Rh7Cd (space group Fm-3m), at the lattice parameters of Rh7In by r2SCAN meta-GGA => mean distance to the nearest neighbour 2.727 Å, mean distance from the Cd site to its 12 nearest neighbours 2.727 Å
In4SnC2S (space group P-6m2) by GGA-PBEsol => volume 18.0 Å³ per atom
Ta3Mn5Co3Zn (space group P3m1) by AM05 => density of states within about 0.4 eV of the Fermi level 1.159 states/eV per atom, spin polarisation near the Fermi level -2.10 %, largest spin moment on one atom 0.477 μB
Mn2RhN (space group P-6m2) by r2SCAN meta-GGA => density 9.503 g/cm³, mean distance to the nearest neighbour 2.105 Å, lattice constant a 2.634 Å, lattice constant c 6.594 Å, mean distance from the Rh site to its 12 nearest neighbours 2.605 Å
ordered Ga0.75Al0.25P0.25As0.75 (space group P3m1), +1% isotropic strain within the (10-10) plane by r2SCAN+D3(BJ) => hole mass (harmonic mean over directions) 0.207 m_e
UCoSb (space group F-43m) by GGA-PBEsol (remark: without LO-TO splitting) => top optical phonon 171 cm⁻¹
C7H13ClN2O5 (space group P21/c) by DFT-LDA => mean electron mass 3.63 electron masses
Ti2WAl2 (space group C2/m), under an applied pressure of 5 GPa by HSE06 hybrid DFT => computed band gap 0.00 eV
NiAs-type BaO (space group P63/mmc) by GGA-PBEsol => median energy of the optical transitions 7.325 eV
ordered BiSe1.75S0.25 (space group Cm) by r2SCAN+D3(BJ) => shortest distance from Se to its first shell of neighbours 2.351 Å, longest distance from Se to its first shell of neighbours 2.951 Å
ceria (CeO2) (space group Fm-3m) by HSE06 hybrid DFT => computed smallest direct gap 3.775 eV [expt.: smallest direct gap = 3.27 eV (cubic fluorite, powder, UV-vis absorption)]
C3H12GaN (space group R3m) by PBEsol+D3(BJ) => volume 8.7 Å³ per atom [expt.: volume = 9.78 Å³/atom (150 K, diffraction)]
AuAsSe4 (space group C2/c) by SevenNet-l3i5 (machine-learned potential) (remark: doubtful: it relaxed to a cell whose proportions differ from the given one's by over 8%) => lowest optical phonon at the zone centre (negative if imaginary) 24.19 cm⁻¹
Lu3NbO7 (space group Pnma) by HSE06 hybrid DFT => computed smallest direct gap 4.423 eV [expt.: Lu3NbO7 (alloy, Fm-3m): band gap = 3.8 eV (absorption edge in optical transmission)]
LuBiH2O2S2 (space group Pm), at the lattice parameters of YLuH2O2S2 by GGA-PBEsol => mean electron mass 0.41 electron masses
LiCd2GaTe4 (space group I-42m), on the lattice of LiCd2InTe4 by HSE06 hybrid DFT => computed smallest direct gap 1.947 eV, hole mass (harmonic mean over directions) 0.308 m_e
WAu4 (space group I4/m) by r2SCAN meta-GGA => volume 17.0 Å³ per atom
C10H4I2N4S4 (space group P21/c) by rVV10 => hole mass (harmonic mean over directions) 0.848 m_e, shear modulus (Hill average) 4.60 GPa, Young's modulus (Hill average) 12.36 GPa, Poisson's ratio (Hill average) 0.345
Ag5FCl4 (space group I4/mmm) by r2SCAN meta-GGA (remark: doubtful) => hole mass (harmonic mean over directions) 2.249 m_e
MgScAlTe4 (space group I-4), +1% [110] uniaxial strain, lateral dimensions fixed by r2SCANh => computed band gap 2.22 eV
Sr4Bi2Se (space group I4/mmm) by MACE-MPA-0 (machine-learned potential) => lowest optical phonon at the zone centre (negative if imaginary) 12.70 cm⁻¹
Sn3GeSi2 (space group C222) by GFN1-xTB (tight binding) => bulk modulus 65 GPa
NpBr3 (space group P63/m) by N12 => largest spin moment on one atom 3.966 μB
SiO2 (space group P6322), -1% [1-100] uniaxial strain by SCAN (remark: doubtful) => hole mass (harmonic mean over directions) 1.671 m_e